First-principles data

## Ca2Pt4AuGe3 [P-4m2, #115]
DFT (r2SCAN) results
volume: 19 Å³ per atom

## Cs2CuF4 [I4/mmm]
DFT (r2SCAN) results
hole mass (in the ab plane): 19 m_e

## NaNp2F9 [Pnma, #62]
DFT (r2SCAN) results
volume: 14 Å³ per atom
measured: volume = 14.08 Å³/atom (diffraction)

## Na6Be8O11 [P-1, #2]
DFT (r2SCAN) results
mean electron effective mass: 0.59 electron masses

## Rb2FeIF6 [I4/mmm, #139]
r2SCAN+U results
electrons per atom (filled shells, Rb 4p): 6.0
band centre from the valence band top (filled shells, Rb 4p): -9.81 eV
electrons per atom (filled shells, Fe 3d): 5.5
band centre from the valence band top (filled shells, Fe 3d): -6.17 eV
electrons per atom (filled shells, I 5p): 4.3
band centre from the valence band top (filled shells, I 5p): -1.13 eV

## NaHg5 [Cmmm, #65]
DFT (r2SCAN) results
colour CIELAB (L*): 78
colour CIELAB (a*): 1
colour CIELAB (b*): -10
colour CIELAB (C*): 10

## Hf6Si2B [P-62m, #189]
DFT (r2SCAN) results
calculated band gap: 0.0 eV

## Mg4Sc3S8 [C2/m, #12]
DFT (r2SCAN) results
permittivity at 633 nm (ε1): 5.2
permittivity at 633 nm (ε2): 0.39